{"formula": "Ba2SrAg", "sg": "P4mm", "case": "on the lattice of Ba2SrZn", "xc": "vdW-DF3-opt2", "density of states within about 0.2 eV of the Fermi level [states/eV per atom]": 1.012, "mean Fermi velocity [10⁵ m/s]": 3.042}
{"formula": "ZrPtCoAl", "sg": "F-43m", "xc": "HSE06", "remark": "not the ground state", "bulk modulus [GPa]": 169}
{"formula": "MgZrSiO5", "sg": "Cc", "xc": "PBEsol", "mean electron effective mass [electron masses]": 0.76}
{"formula": "La3Tl3S3TeSe2", "sg": "Cm", "xc": "TM", "volume [Å³ per atom]": 30.9}
{"formula": "NaAgS", "sg": "P-6m2", "xc": "HSE06", "computed smallest direct gap [eV]": 0.887}
{"formula": "BaMgCd", "sg": "P-6m2", "xc": "BLYP", "remark": "doubtful: it relaxed to a cell whose proportions differ from the given one's by over 8%", "volume [Å³ per atom]": 36.4}
{"formula": "RbTe", "sg": "Pbam", "xc": "PBEsol", "computed band gap [eV]": 0.86}
{"formula": "Ca3Zn2Ga", "sg": "P4/mmm", "xc": "LDA", "density of states within about 0.2 eV of the Fermi level [states/eV per atom]": 0.546}
{"formula": "CuF3", "sg": "P6322", "case": "-3% biaxial strain in the (10-10) plane", "xc": "PET-MAD-S 1.6 (machine-learned potential)", "remark": "without LO-TO splitting", "highest zone-center phonon frequency [cm⁻¹]": 560}
{"formula": "Cs2BiOF5", "sg": "I4mm", "xc": "HSE06", "computed smallest direct gap [eV]": 3.899}
{"formula": "TaAuAl", "sg": "P63/mmc", "xc": "r2SCAN-L", "formation energy [eV per atom]": -0.13}
{"formula": "ZrAgIn", "sg": "P63/mmc", "xc": "r2SCAN+SOC", "computed band gap [eV]": 0.00}
{"formula": "TiAlCo2", "sg": "P4/mmm", "xc": "PBEsol", "net magnetic moment [μB per atom]": 0.18, "measured": "TiAlCo2 (Fm-3m): net moment = 0.185 μB/atom"}
{"formula": "PdCo8", "sg": "I4/mmm", "xc": "PET-OMat-S (machine-learned potential)", "remark": "without LO-TO splitting", "highest zone-center phonon frequency [cm⁻¹]": 263}
{"formula": "ordered NaAgBr1.5I0.5", "sg": "P4/mmm", "xc": "PBE0", "elastic Debye temperature [K]": 165.7}
{"formula": "RhAl3", "sg": "P63/mmc", "xc": "PBEsol", "remark": "without LO-TO splitting", "highest zone-center phonon frequency [cm⁻¹]": 388}
{"formula": "K2CaPbO4", "sg": "P2/m", "xc": "r2SCAN", "mean electronic relative permittivity": 3.810, "long-wavelength refractive index (mean over directions)": 1.952}
{"formula": "NaMoCl6", "sg": "R-3", "xc": "PBEsol", "remark": "without LO-TO splitting", "highest zone-center phonon frequency [cm⁻¹]": 360}
{"formula": "In5Ga2As7", "sg": "I-4m2", "xc": "HSE06", "volume [Å³ per atom]": 26.8}
{"formula": "ScHfV2P2", "sg": "I4mm", "xc": "LDA", "remark": "doubtful: it includes the strain energy of another functional's geometry", "formation energy [eV per atom]": -1.18}
{"formula": "tetragonal BaPbO3", "case": "-1% biaxial strain in the (100) plane", "xc": "PBE0", "volume [Å³ per atom]": 15.3, "measured": "unstrained BaPbO3 (C2/m): volume = 15.47 Å³/atom (diffraction)"}
{"formula": "wolframite-type MgWO4", "sg": "P2/c", "case": "+2% biaxial strain in the (001) plane, other dimensions held", "xc": "r2SCANh", "computed band gap [eV]": 4.68, "measured": "MgWO4 (P2/c): optical gap = 4.17 eV (at an unstated temperature, by ultraviolet–visible spectroscopy, on a sample made by solid-state reaction)"}
{"formula": "ordered Mg0.2Hg0.8Se0.6Te0.4", "sg": "R3m", "xc": "PBEsol", "elastic constant C44 [GPa]": 11.39, "Poisson's ratio (Hill average)": 0.366, "longitudinal speed of sound in a polycrystal [km/s]": 2.961, "transverse speed of sound in a polycrystal [km/s]": 1.361, "elastic Debye temperature [K]": 145.9}
{"formula": "AgMgVSO3", "sg": "P1", "xc": "PBEsol", "remark": "doubtful", "lattice constant c [Å]": 5.373}